First-principles data

Crystal & Space group & System & Functional & Remark & Result & experiment \\
\hline
tetragonal Zn$_2$GeTe$_4$ & I-42m, #121 & +1.5% uniaxial strain along [100] & DFT-PBEsol & without LO-TO splitting & highest-frequency Γ mode without LO–TO splitting 221 1/cm & - \\
tetragonal Cu$_2$CdCl$_4$ & P-42m, #111 & - & DFT-PBEsol & - & elastic constant C$_{13}$ 20.72 GPa; elastic constant C$_{33}$ 31.04 GPa; elastic constant C$_{44}$ 9.79 GPa; Poisson's ratio (Hill) 0.358; longitudinal acoustic velocity (polycrystalline average) 2.926 km s⁻¹; transverse wave speed c$_T$ in a polycrystalline solid 1.378 km s⁻¹ & - \\
tetragonal YNi$_2$GeP & I4mm, #107 & - & rSCAN & doubtful: it includes the strain energy of another functional's geometry & heat of formation -0.93 eV atom⁻¹ & - \\
orthorhombic PdCu$_3$ & Pmm2, #25 & - & optB88-vdW & - & average volume per atom 12.9 Å^3/atom & PdCu3 (P4/mmm): volume = 12.50 Å³/atom (diffraction) \\
tetragonal Fe$_5$Al$_4$Si & P4/mmm, #123 & -1.5% biaxial strain in the (110) plane & TM & - & N(E) within ~0.2 eV of E$_F$ 0.933 states/eV per atom; spin polarization near the Fermi level -65.28 %; maximum local spin moment 0.745 Bohr magnetons & - \\
BeZnS2 & P-4m2 & +1.5% uniaxial strain along [001] & DD-r2SCANH & - & calculated minimum vertical band gap 4.754 eV & - \\
hexagonal V$_2$CPb & P6$_3$/mmc, #194 & on the lattice of V2CSn & hybrid DFT (HSE06) & without LO-TO splitting & highest-frequency Γ mode without LO–TO splitting 735 1/cm & - \\
tetragonal MnCuN & P4/nmm, #129 & at 12 GPa & CHGNet 0.3.0 (machine-learned potential) & - & average volume per atom 9.4 Å^3/atom & - \\